Calculated properties

When SnCa2TeO6 in C2/m ((001) in-plane biaxial strain of +1.5%, no out-of-plane cell relaxation) is calculated with SevenNet-l3i5 (machine-learned potential), the E_strain is 5.379 meV/atom and the half-trace of the in-plane stress tensor (compression negative) is 4.062 GPa.
When Hf2TiN3 (hafnium titanium nitride) in I4/mmm is calculated with TPSS, the calculated Eg is 0.00 eV.
When TiMoCo4 in F-43m is calculated with PET-OMat-S (machine-learned potential), the B0 is 196 GPa.
When CuSn2ZnO4 (copper tin zinc oxide) in P4mm is calculated with rev-vdW-DF2, the N(E) within ~0.2 eV of EF is 0.287 states/eV per atom.
We ran SevenNet-l3i5 (machine-learned potential) on CuAlSb4O12 in P2/m and found that its atomic volume is 11.8 Å³/atom.
When W4SeTe7 in Pm (+3% isotropic strain within the (001) plane) is calculated with PBE+D3(BJ), the maximum first-shell Se–neighbour separation r_max is 2.751 Å and the εzz (z normal to the (001) plane) is -3.093 %.
We ran PET-OMat-S (machine-learned potential) on W2SiGe in Pmmm and found that its atomic volume is 15.3 Å³/atom.
We ran PBE on PdPt2S3 (palladium platinum sulfide) in Cmc21 and found that its atomic volume is 18.4 Å³/atom.
As measured, unstrained InGaP2 (alloy, F-43m) has a highest zone-centre phonon of 372 cm⁻¹ (infrared transmission). We ran r2SCAN on InGaP2 (indium gallium phosphide) in P3m1 (-3% isotropic strain within the (0001) plane) (remark: without LO-TO splitting) and found that its top zone-centre optical mode is 386 cm⁻¹.
When ScTaS2 in P-3m1 is calculated with SevenNet-l3i5 (machine-learned potential), the atomic volume is 16.4 Å³/atom.
When NaKO8I2 in R-3m is calculated with SevenNet-l3i5+D3(BJ) (machine-learned potential), the atomic volume is 16.9 Å³/atom.
We ran PET-OMAD-S (machine-learned potential) on In4GaAlP6 (indium gallium aluminum phosphide) in Cm and found that its E_form is -0.28 eV per atom.
When YBaCuFeO5 in P4mm (+3% uniaxial strain along [001], other dimensions held) is calculated with revPBE, the N(E) within ~0.2 eV of EF is 0.204 states/eV per atom, the spin polarization near the Fermi level is -14.61 % and the largest atomic spin magnetic moment is 3.180 μ_B.
When aluminium monoxycarbide (Al2CO) in P-6m2 is calculated with r2SCAN, the softest optical mode frequency at q = 0 (negative if unstable) is 325.1 cm⁻¹.
We ran HSE03 on Hg4MgSeTe4 in I-4 and found that its calculated Eg is 0.34 eV.
When InGaTe2 (indium gallium telluride) in P-6m2 is calculated with PBE+D3(BJ), the atomic volume is 32.6 Å³/atom.
When La4NiGa12 intermetallic in Im-3m is calculated with PBE, the lattice parameter along the a axis is 8.911 Å.
We ran PET-OMAD-S (machine-learned potential) on B2 AlSc (-1.2% isotropic strain within the (001) plane) and found that its atomic volume is 18.6 Å³/atom.
When Ga2TeSe in R3m is calculated with r²SCAN+D3(BJ), the atomic volume is 27.4 Å³/atom.
When Al3B3N5P in Amm2 is calculated with PBEsol, the directional harmonic mean hole mass ⟨1/mh*⟩⁻¹ is 1.438 m0.
We ran TPSS on NbAlC2 (niobium aluminum carbide) in P4/mmm and found that its atomic volume is 10.6 Å³/atom.
We ran PBEsol on BaMoS3 (barium molybdenum sulfide) in P63/mmc (-1.6% isotropic strain within the (11-20) plane) and found that its N(E) within ~0.2 eV of EF is 0.452 states/eV per atom, its spin polarization near the Fermi level is 69.28 %, its largest atomic spin magnetic moment is 1.001 μ_B, its E_strain is 4.649 meV/atom and its half-trace of the in-plane stress tensor (compression negative) is -2.008 GPa.
We ran SevenNet-l3i5 (machine-learned potential) on Ir5Co3Al8 in Pmmm and found that its E_form is -0.85 eV per atom.
When Tb2BiO2 (terbium bismuth oxide) in I4/mmm (+3% isotropic strain within the (100) plane) is calculated with r2SCAN, the total magnetic moment per atom is 2.38 μB/atom.